Compound  Symmetry  lab value  Theory  Average volume per atom [Å3/atom]
titanite-type CaSi2O5  C2/c  volume 10.00 Å³/atom (diffraction)  LAK  10.1
gamma-CuBr  F-43m  volume 23.03 Å³/atom (diffraction)  r²SCAN  22.6
BaHgS2 (barium mercury sulfide)  Pmc21  volume 27.86 Å³/atom (296 K, diffraction)  r²SCAN  28.7
antifluorite Mg2Sn  Fm-3m  volume 25.73 Å³/atom (diffraction)  OFR2  25.1
L21 Co2FeGa  -  volume 11.80 Å³/atom (diffraction)  HSE  12.1
orthorhombic perovskite TmFeO3  -  volume 11.10 Å³/atom (diffraction)  r²SCANh  10.8
AlB2-type LuB2  -  volume 11.26 Å³/atom (diffraction)  B3LYP  11.4
NaAsS2  P21/c  volume 23.13 Å³/atom (diffraction)  GGA-PBE  24.8